DFT results

1. orthorhombic PtSi: PET-MAD-S 1.6 (machine-learned potential) cell volume per atom 15.2 Å^3/atom; vs expt.: volume = 14.79 Å³/atom (diffraction)
2. Pb3S2Se in I4/mmm: PET-OMAD-S (machine-learned potential) cell volume per atom 26.6 Å^3/atom